Formula	Space group	Case	Method	Remark	Highest zone-center phonon [cm-1]	lab value
Al6 As1 P5	P3m1	-	GFN1-xTB (tight binding)	without LO-TO splitting	428	-
Ag3 Sn1	Pm-3m	using the Pt3Sn cell parameters	PBEsol	without LO-TO splitting	202	-
ordered In0.5Ga0.5N	R3m	-	PET-OMat-S (machine-learned potential)	without LO-TO splitting	622	-
As1 Ga1 In1 Sb1	P3m1	+1.5% [0001]/[1-100] shear strain	CHGNet 0.3.0 (machine-learned potential)	without LO-TO splitting	150	-
beta-GaSe	-	under biaxial strain of +1.6% in the (0001) plane	vdW-DF-cx	without LO-TO splitting	295	unstrained GaSe (hexagonal layered (beta), P63/mmc): highest zone-centre phonon = 306.4 cm⁻¹ (single crystal, Raman scattering)
NbAl5	P6322	-	PET-MAD-S 1.6 (machine-learned potential)	without LO-TO splitting	361	-
WS2	P63/mmc	-	PET-OMAD-S+D3(BJ) (machine-learned potential)	without LO-TO splitting	439	highest zone-centre phonon = 438.3 cm⁻¹ (powder, 300 K, infrared reflectance)
Hf1 O4 Sn1	P-4m2	-	PBEsol	without LO-TO splitting	685	-
ordered Sc0.5In0.5N	R-3m	-	PET-OMat-S (machine-learned potential)	without LO-TO splitting	545	-
WTe2	-	sheet, -0.8% uniaxial strain in its plane, at right angles to a shortest lattice vector	Stillinger-Weber (force field)	without LO-TO splitting	264	-
B1 In1 N1 P1	P3m1	biaxially strained by -2.4% in the (0001) plane, cell otherwise fixed	PET-MAD-S 1.6+D3(BJ) (machine-learned potential)	without LO-TO splitting	930	-
HfNb2N3	C2/m	-	SevenNet-l3i5 (machine-learned potential)	without LO-TO splitting	598	-
rock-salt InN	Fm-3m	-	PBE	without LO-TO splitting	253	InN (F-43m): highest zone-centre phonon = 457 cm⁻¹ (film, Raman scattering)
Mg4 Ni3	C2/m	-	MACE-MPA-0 (machine-learned potential)	without LO-TO splitting	301	-
Br6 K2 Sn1	Fm-3m	at a pressure of 2 GPa	LDA	without LO-TO splitting	235	-
Au1 Ga2	P4/mmm	-	PBE	without LO-TO splitting	227	-
Mo1 O6 Te1	P4mm	-	PBEsol	without LO-TO splitting	956	-
Ti3CN2	P-3m1	-	LDA	without LO-TO splitting	679	-
B2 RbI	-	under biaxial strain of +2% in the (001) plane	PBE	without LO-TO splitting	43	RbI (Fm-3m): highest zone-centre phonon = 76 cm⁻¹ (film, far-infrared transmission)
L10 PtZn	-	under biaxial strain of +1% in the (001) plane	PET-OMat-S (machine-learned potential)	without LO-TO splitting	186	-
Al1 In1 O3	P6_3/mmc	-	PBEsol	without LO-TO splitting	760	-
C4 Hf3 Si2 Ti3	P3m1	-	SevenNet-l3i5 (machine-learned potential)	without LO-TO splitting	635	-
C2 Ga1 Ge1 Re4 Y2	Amm2	-	PET-OMat-S (machine-learned potential)	without LO-TO splitting	858	-
Bi2 Cl1 La1 O4	P4/mmm	+2.25% [110]/[001] shear strain	PBEsol	without LO-TO splitting	506	-
Mg1 Mo1 O6 Pb2	I4/m	-	PET-OMat-S (machine-learned potential)	without LO-TO splitting	747	-
Cu7 Ni1	C2/m	-	GFN1-xTB (tight binding)	without LO-TO splitting	158	-
ordered GaSe0.625S0.375	P3m1	-	MACE-MPA-0+D3(BJ) (machine-learned potential)	without LO-TO splitting	329	-
tetragonal PbTiO3	P4mm	+1.6% uniaxial deformation along [110]	PBEsol	without LO-TO splitting	629	unstrained PbTiO3 (tetragonal perovskite, P4mm): highest zone-centre phonon = 626.8 cm⁻¹ (ceramic, 300 K, unpolarised Raman)
PbGeSi	Imma	-	PET-OMat-S (machine-learned potential)	without LO-TO splitting	363	-
ordered AlAs0.5Sb0.5	P3m1	-	PBEsol+D3	without LO-TO splitting	363	-
wurtzite CdSe	-	+1% uniaxial deformation along [0001]	PBEsol+D3(BJ)	without LO-TO splitting	202	-
Ni1 Si2	Fm-3m	-	PET-MAD-S 1.6 (machine-learned potential)	without LO-TO splitting	329	-